Computed values

When SrB2C2 (I4/mcm, No. 140) is calculated with PBEsol, the calculated band gap is 0.28 eV.
When the magnesium mercury beryllium telluride MgHgBe2Te4 (P3m1, No. 156) (at the lattice parameters of CdHgBe2Te4) is calculated with evGW0@r2SCAN, the calculated minimum direct band gap is 1.846 eV.
When Pb4SeS2Te (Cmmm, No. 65) is calculated with LDA (remark: doubtful: the cell and its end members may not have kept one structure), the ΔE_mix vs. Cmmm Pb4Se3Te and Cmmm Pb4S3Te is 19.77 meV per atom.
We ran HSE06 on LuZn2SbSO5 (P1) and found that its calculated band gap is 2.75 eV.
When disilver telluride (Cmcm, No. 63) is calculated with PBEsol, the average volume per atom is 25.0 Å³/atom. Experiment gives Ag2Te (P21/c) a volume of 22.61 Å³/atom (diffraction).
When RaSrSeTe (R3m, No. 160) (at the lattice parameters of BaSrSeTe) is calculated with HSE06, the calculated band gap is 2.49 eV.
When Pb3Cl3IBr2 (R3, No. 146) is calculated with LDA, the ΔE_f is -1.17 eV per atom.
We ran HSE12s on the Ti-Rh-Pt compound TiRhPt (P63/mmc, No. 194) and found that its DOS within ~0.2 eV of E_F is 0.498 states/eV per atom.
When Ba2LaRuO6 (P-1) (+1% biaxial strain in the (100) plane, other dimensions held) is calculated with HSE06 (remark: not the ground state; without LO-TO splitting), the highest optical phonon frequency at Γ is 741 cm⁻¹.
When the calcium cobalt boride CaCo3B2 (P6/mmm, No. 191) is calculated with PBEsol, the DOS within ~0.2 eV of E_F is 0.370 states/eV per atom, the G_Hill is 121.4 GPa, the Young's modulus (Voigt–Reuss–Hill average) is 303.5 GPa, the single-crystal elastic constant C11 is 348.5 GPa, the single-crystal elastic constant C12 is 122.2 GPa and the single-crystal elastic constant C13 is 130.1 GPa.
When Lu6In3PN2 (C2/m, No. 12) is calculated with PET-OMat-S (machine-learned potential), the G_Hill is 51.03 GPa, the Young's modulus (Voigt–Reuss–Hill average) is 125.5 GPa, the ν_H is 0.230, the v_L (polycrystal) is 3.917 km s⁻¹, the polycrystalline shear wave velocity is 2.319 km s⁻¹ and the θ_D^el is 276.4 K.
We ran HSE06 on Ga5AlSb6 (P3m1) and found that its calculated minimum direct band gap is 0.850 eV.